Simulation summary

Task: estimate the r2SCAN+rVV10 result for Rb₂Nb₃Cl₉ [C2/m, #12].
Answer: formation energy per atom -1.84 eV per atom

Task: estimate the r2SCAN result for LaCoSi₃ [I4mm, #107].
Answer: density 5.60 g/cm3, formation energy with respect to competing phases -5 meV/atom, atomization energy per atom 5.15 eV per atom and N(EF) 0.37 per eV per atom

Q: What does r2SCAN+D4 give for AgAuPS3 [C2]?
A: The calculated lowest direct bandgap is 1.54 eV.

Q: What does r2SCAN+rVV10 give for LiC₃I [P1̄, #2]?
A: The net spin moment is 0.00 μB per atom.

Task: estimate the r2SCAN result for LiMgMn₂S₄ [I4̄, #82].
Answer: volume per atom 21.3 A^3/atom

Task: estimate the r2SCAN+U result for nickel orthovanadate [R3̄m, #166].
Answer: density 4.86 g/cm3
When Ni3V2O8 (Cmce) is measured, the density is 4.86 g/cm³ (powder, X-ray density, X-ray and neutron diffraction).

Task: estimate the r2SCAN result for Sc₂NiIr₅B₂ [P4/mbm, #127] (spin polarization neglected).
Answer: volume per atom 13.0 A^3/atom

Task: estimate the r2SCAN+U fit to orders, Monte Carlo result for infinite-layer SrFeO₂.
Answer: T_N (fit to magnetic configurations) 348 K
In experiments on SrFeO2 (P4/mmm), the Néel temperature is 473 K (by neutron diffraction and Mössbauer spectroscopy, on a powder).

Task: estimate the r2SCAN+U result for FeClF [P42/mmc].
Answer: net spin moment 0.00 μB per atom

Q: What does HSE06 give for α-copper pyrovanadate?
A: The calculated band gap is 3.45 eV.
Experimentally, it has a band gap of 2.13 eV (powder, diffuse reflectance).

Task: estimate the r2SCAN result for CaFeSiO5 [C2/c].
Answer: net spin moment 0.00 μB per atom

Q: What does r2SCAN+rVV10 give for Li₂Ti₂WOF₁₄ [I4₁/a, #88]?
A: The bulk elastic modulus is 32 GPa.

Q: What does r2SCAN give for Ba2InRuO6 [Fm-3m]?
A: The net spin moment is 0.00 μB per atom.

Q: What does PBEsol+DMFT at 600 K with a fixed double counting give for rhombohedral trinickel diselenide [R32, #155] (double counting: fixed, kelvin: 600)?
A: The magnetic-ion contribution to the states at the poorer edge of the DMFT gap (0 if there is no gap or a wide band sets it) is 0.0 %.

Task: estimate the PBE result for PdZrF₆ [R3̄, #148].
Answer: density 3.60 g/cm3, formation energy with respect to competing phases 0 meV/atom and atomization energy per atom 4.84 eV per atom

Q: What does r2SCAN+rVV10 give for KAuTe [P6₃/mmc, #194]?
A: The density is 6.63 g/cm3, the formation energy with respect to competing phases is -50 meV/atom, the atomization energy per atom is 3.12 eV per atom and the N(EF) is 0.02 per eV per atom.

Task: estimate the r2SCAN result for LuPaAs2 [P4/nmm] (remark: the magnetic order is undecided).
Answer: net spin moment 0.00 μB per atom

Q: What does r2SCAN give for Zr₅Pt₃C [P6₃/mcm, #193]?
A: The formation energy per atom is -1.01 eV per atom.

Task: estimate the r2SCAN result for LaSI [R-3m].
Answer: density 4.49 g/cm3, formation energy with respect to competing phases -42 meV/atom and atomization energy per atom 4.94 eV per atom
Measurements on LaSI (orthorhombic, Pbca) find a density of 5.18 g/cm³ (X-ray density).

Task: estimate the PBE result for Li₂Ca₂Te₃ [R3̄m, #166].
Answer: calculated band gap 2.03 eV

Task: estimate the r2SCAN+U result for Cs₅Co₂O₆(O₂) [C2/m, #12].
Answer: volume per atom 22.5 A^3/atom

Task: estimate the r2SCAN result for La₂Pt₂O₅ [P4₂/m, #84].
Answer: formation energy per atom -2.38 eV per atom

Task: estimate the r2SCAN+U result for K₂ZnCoF₆ [P4/mmm, #123].
Answer: formation energy per atom -2.77 eV per atom

Q: What does r2SCAN give for NaMgVO₄ [Cmcm, #63]?
A: The density is 3.25 g/cm3, the formation energy with respect to competing phases is 6 meV/atom and the atomization energy per atom is 5.35 eV per atom.

Q: What does r2SCAN give for Co₈H [R3̄m, #166]?
A: The net spin moment is 0.00 μB per atom.

Task: estimate the PBE result for NiBe₂B₂ [P4/mbm, #127].
Answer: calculated band gap 0.00 eV

Q: What does PBE give for barium iridate [Pnma, #62]?
A: The volume per atom is 15.4 A^3/atom.
Experiment gives BaIrO3 (Pm-3m) a volume of 13.79 Å³/atom (diffraction).

Task: estimate the r2SCAN+rVV10 result for MnRuP [P4/nmm, #129].
Answer: formation energy per atom -0.57 eV per atom

Task: estimate the LDA result for HgPdF₆ [R3̄m, #166].
Answer: density 7.60 g/cm3

Task: estimate the r2SCAN+rVV10 result for Hf8B3Te6 [R-3m].
Answer: formation energy per atom -0.81 eV per atom

Q: What does r2SCANh give for BaSrTiTcO₆ [F4̄3m, #216]?
A: The volume per atom is 12.5 A^3/atom.

Q: What does r2SCAN give for PbZr5Te3Se [P3m1]?
A: The formation energy per atom is -0.92 eV per atom.